crystal & space group & case & theory & remark & result & measured \\
\hline
PbAs$_2$S$_4$ & Pnma, No. 62 & under uniaxial strain of -0.75% in the [001] direction & DFT (PBE) & - & effective mass of electrons 0.27 m0 & - \\
ThIrPb & P-62m, No. 189 & - & PET-OMat-S (machine-learned potential) & - & B$_0$ 122 GPa & - \\
indium monoselenide & R3m, No. 160 & +1.5% (0001) biaxial strain, out-of-plane dimension fixed & CHGNet 0.3.0+D3(BJ) (machine-learned potential) & without LO-TO splitting & top zone-centre optical mode 159 cm^-1 & unstrained InSe (gamma (layered), R3m): highest zone-centre phonon 227 cm⁻¹ (Raman) \\
α-quartz germanium dioxide & - & - & DFT (PBE) & without LO-TO splitting & top zone-centre optical mode 841 cm^-1 & highest zone-centre phonon 960 cm⁻¹ (Raman) \\